β-InGaO₃ | HSE06@PBE | theoretical band gap: 3.1 eV; vs experimental value: band gap 3.3 eV (β-Ga2O3 type, approximate)
Zn2InGaO5 [P63/mmc] | HSE06@PBE | theoretical band gap: 3.1 eV; vs experimental value: band gap 3.23 eV (powder, optical gap)
δ-TiN | revTPSS | density of states within about 0.2 eV of the Fermi level: 0.412 states/eV per atom | mean Fermi velocity: 7.213 10⁵ m/s
ScTaS₂ [P3̄m1], +1.5% biaxial strain in the (11-20) plane | DFT (PBE) (remark: doubtful) | density of states within about 0.2 eV of the Fermi level: 0.284 states/eV per atom | mean Fermi velocity: 3.018 10⁵ m/s
LaPd₂In [P6₃/mmc] | DFT-LDA (remark: doubtful: the average over energy may be far from the value at the Fermi level itself, and can even change the other way) | density of states within about 0.2 eV of the Fermi level: 0.536 states/eV per atom
MgCdZn₂O₄ [P3m1], +0.75% biaxial strain in the (11-20) plane | SevenNet-l3i5 (machine-learned potential) | volume: 14 Å³/atom
YScPb [I4/mmm] | DFT (PBE) | bulk modulus: 60 GPa
InB3N2As2 [R3m], on the lattice of GaB3N2As2 | DFT (PBEsol) | mean distance to the nearest neighbour: 1.731 Å | mean distance from the In site to its 3 nearest neighbours: 2.052 Å
Al₆As₂PSb₃ [Cm], +2.25% shear strain between [100] and [010] | PET-OMat-S (machine-learned potential) | energy relative to the unstrained cell: 1.394 meV/atom | shear stress: 0.773 GPa
WMoSi4 [Cmme], -2% biaxial strain in the (010) plane | DFT (PBEsol) | density of states within about 0.4 eV of the Fermi level: 0.128 states/eV per atom | energy relative to the unstrained cell: 17.85 meV/atom | mean in-plane stress, positive in tension: -10.99 GPa
ZrMoSiN [R3m] | MACE-MPA-0 (machine-learned potential) | bulk modulus: 95 GPa
CsNi2P6O18 [C2/m] | r2SCAN meta-GGA | largest spin moment on one atom: 1.970 μB
BaCaTi₂O₆ [Amm2], -1% biaxial strain in the (001) plane | TASK | mean electron effective mass: 0.85 m_e
ferroselite (FeSe₂), +1% biaxial strain in the (010) plane | SevenNet-l3i5 (machine-learned potential) | lowest optical phonon at the zone centre (negative if imaginary): 122.6 cm⁻¹
NaAuC₂N₂ [R3̄] | HSE06 hybrid DFT | theoretical smallest direct gap: 2.235 eV
GeSb₂Se₄, free-standing 2D crystal | rev-vdW-DF2 (remark: doubtful) | electron affinity: 5.0 eV
hexagonal YAlO₃ | DFT (PBEsol) (remark: doubtful) | energy relative to the Pm-3m structure: -26.53 meV/atom
MoSSe [P6₃mc] | DFT-LDA | formation energy: -0.9 eV/atom
FeCoPtNi₅ [P4/mmm], -2.4% uniaxial strain along [110] | EAM (force field) | volume: 11 Å³/atom
PbFCl-type ZrOS | HSE06 hybrid DFT | theoretical smallest direct gap: 1.681 eV
PbTiSe₃ [R3m], on the lattice of PbTiS3 | rev-vdW-DF2 | mean distance to the nearest neighbour: 2.626 Å | mean distance from the Se site to its 3 nearest neighbours: 2.617 Å
HfZr₄TiN₆ [Cm], -1.2% biaxial strain in the (100) plane | DFT (PBEsol) | density of states within about 0.4 eV of the Fermi level: 0.295 states/eV per atom
ZrSi3O8 [C2] | DFT (PBE) | theoretical smallest direct gap: 5.408 eV
KCrH₃ [Pm3̄m] | DFT-LDA | volume: 11 Å³/atom